crystal & symmetry & case & theory & remark & cell volume per atom [A^3/atom] & measured \\
\hline
C$_{6}$H$_{15}$N$_{3}$O$_{7}$ & P2$_{1}$ & under 1.5 GPa & PET-OMat-S+D3(BJ) (machine-learned potential) & - & 8.0 & C6H15N3O7 (P21) at ambient pressure: volume 8.83 Å³/atom (293 K, diffraction) \\
FeCaSrH$_{6}$ & F$\bar{4}$3m & - & r²SCAN & - & 10.4 & - \\
Au$_{2}$NpGe$_{2}$ & I4/mmm & - & GGA-PBEsol & not the ground state & 19.3 & - \\
AlZn$_{3}$ScO$_{6}$ & R3m & -1.5% (11$\bar{2}$0) biaxial strain & SevenNet-0 (machine-learned potential) & - & 11.5 & - \\
Na2Ta2Se3S & P3m1 & +1% biaxial strain in the (0001) plane & r²SCAN & - & 19.8 & - \\
IrCaO$_{3}$ & P6$_{3}$22 & under 6 GPa & LDA & - & 12.4 & IrCaO3 (Cmcm) at ambient pressure: volume 11.29 Å³/atom (2 K, diffraction) \\
rock-salt ScSb & Fm-3m & - & HSE & - & 25.2 & volume 24.87 Å³/atom (diffraction) \\
Al$_{2}$Cu$_{4}$NiTi & Pmmm & +1% (010) biaxial strain & GGA-PBEsol & - & 12.7 & - \\
Ti6C3S2 & C2/m & -2% biaxial strain in the (100) plane & r²SCAN & - & 12.9 & - \\
SnMg$_{4}$SiO$_{8}$ & P3m1 & uniaxial [1$\bar{1}$00] strain of -1% & GGA-PBEsol & - & 11.3 & - \\
SnSr$_{2}$O$_{4}$ & P4$_{2}$/ncm & uniaxial [001] strain of -0.5% & rigid-ion Morse (force field) & - & 15.0 & - \\
NiCoPt$_{2}$Sc$_{4}$ & R$\bar{3}$m & under 8 GPa & r²SCAN & - & 15.8 & - \\
InSc$_{2}$CSn & P4/mmm & - & PET-OMAD-S (machine-learned potential) & - & 18.5 & - \\
Sr4CuAuAs2 & P4/mmm & P4/mmm order with 100% unlike pairs & SevenNet-l3i5 (machine-learned potential) & - & 27.7 & - \\
Al$_{5}$Ni$_{2}$Co$_{2}$Ir & R3m & - & GGA-PBEsol & - & 12.0 & - \\
CaTlInPbCl6 & R3 & - & HSE & - & 32.8 & - \\